Calculated properties

Compound & Symmetry & Case & Method & Remark & Result & measured \\
\hline
InO$_4$ScZn & R3m, No. 160 & neutral missing zinc atom, 28-atom cell, from the pure elements & r2SCAN meta-GGA & - & formation energy 6.1 eV & - \\
zircon-type GdO$_4$V(110) & - & 5.1 Å film & GGA-PBE & - & magnetic moment 1.2 μB per atom & - \\
ordered Na$_2$Mo$_{0.5}$W$_{0.5}$O$_4$ & F$\bar{4}$3m, No. 216 & - & GGA-PBE & - & energy of mixing from Na2MoO4 and Na2WO4 in the Fd-3m structure -0.097 meV/atom; hole mass (harmonic mean over directions) 4.680 m_e & - \\
AsPRu(100) & Pmn2$_1$, No. 31 & 4.4 Å film & GGA-PBEsol & - & mean distance to the nearest neighbour 2.305 Å; distance between the film's outermost nuclei 2.805 Å; shortest distance between two atoms 2.248 Å & - \\
ordered Ta$_{0.5}$Nb$_{0.5}$C & P4/mmm, No. 123 & neutral tantalum-on-niobium antisite, 32-atom cell & GGA-PBEsol & - & density of states within about 0.4 eV of the Fermi level 0.333 states/eV per atom & - \\
Hf$_2$S$_6$Zr & C2/m, No. 12 & 2D sheet, 1 layer & DFT-LDA & doubtful: it includes the strain energy of another functional's geometry & formation energy -1.7 eV per atom & - \\
C$_3$Hf$_4$N & Pm$\bar{3}$m, No. 221 & selenium-on-carbon substitution, 1 in 12 & DFT-LDA & - & density of states within about 0.4 eV of the Fermi level 0.197 states/eV per atom & - \\
SSeSn & Cm, No. 8 & 2D sheet, 2 layers & r2SCAN+rVV10 & doubtful & electron affinity 5.2 eV & - \\
BaSr2Ti2SnO9 & P3m1 & - & GGA-PBE & - & static dielectric constant 367 & - \\
ordered Mg$_{0.5}$Zn$_{0.5}$O(11$\bar{2}$0) & P3m1, No. 156 & 8.2 Å film & GGA-PBEsol & - & ionization energy 5.6 eV & - \\
L12 Ag$_3$Mg(111) & - & 9.4 Å film & DFT-LDA & doubtful & density of states within about 0.2 eV of the Fermi level 0.338 states/eV per atom & - \\
Al$_2$AsInP$_2$ & Imm2, No. 44 & - & MACE-MPA-0+D3(BJ) (machine-learned potential) & - & formation energy -0.4 eV per atom & - \\
AuCs$_3$Cu$_2$N$_6$Zr$_3$ & C222, No. 21 & - & GGA-PBEsol & - & mean distance from Au to its 4 nearest neighbours 2.286 Å & - \\
Al$_6$MoNb & P4/mmm, No. 123 & - & GGA-PBE & doubtful & density of states within about 0.4 eV of the Fermi level 0.385 states/eV per atom & - \\
ScCd3 & - & (0001) film, about 7 Å thick & GGA-PBE & - & lattice constant a 6.409 Å; mean distance to the nearest neighbour 3.082 Å; height between the outermost atoms 5.072 Å & - \\
N$_2$OSiTi & Cc, No. 9 & - & GGA-PBEsol & - & lattice constant a 9.543 Å; lattice constant b 5.806 Å; lattice constant c 5.086 Å; density 2.828 g/cm³; mean distance to the nearest neighbour 1.710 Å; β of the conventional cell 90.10 ° & - \\
BrCrS & Pmmn, No. 59 & - & r2SCAN+rVV10 & - & lattice constant a 3.527 Å; lattice constant b 4.744 Å; lattice constant c 7.961 Å; density 4.087 g/cm³; mean distance to the nearest neighbour 2.428 Å; mean spacing of the layers 7.961 Å & a = 3.503, b = 4.763, c = 7.963 Å (single crystal, 294 K, single-crystal X-ray diffraction, on the paper's own axes), density 4.099 g/cm³ (single crystal, 294 K, X-ray density, single-crystal X-ray diffraction) \\
Pb2SSe & P4/nmm & (100) surface, 6.4 Å film & HSE06@PBE & - & calculated band gap 1.1 eV & bulk PbS0.5Se0.5 (alloy, Fm-3m): band gap 0.33 eV (300 K) \\
ordered Zr$_{0.5}$Ti$_{0.5}$Si$_2$ & F222, No. 22 & - & PET-OMat-S (machine-learned potential) & - & volume 16 Å³ per atom & - \\
NbPt$_2$(001) & Immm, No. 71 & 4.2 Å film & RPBE & - & calculated band gap 0.0 eV & - \\
Cu$_2$Ni & - & film, in (010) orientation,, about 7 Å thick & GGA-PBEsol & - & work function 4.9 eV & - \\
scheelite GeO$_4$Zr(001) & - & 10.5 Å film & PBE0@PBE & - & ionization energy 9.2 eV & - \\
La$_2$NiS$_4$(100) & I4/mmm, No. 139 & 11.7 Å film & PW91 & - & work function 4.9 eV & - \\
ordered Ga$_{0.25}$Al$_{0.75}$P & Pmn2$_1$, No. 31 & tin-on-aluminum substitution (site 1 of 3), 8.33% Sn & r2SCAN meta-GGA & - & lattice constant a 3.897 Å; lattice constant b 15.68 Å; lattice constant c 5.436 Å; mean distance from the doped site to its 4 nearest neighbours 2.566 Å; change in volume per atom 1.631 % & - \\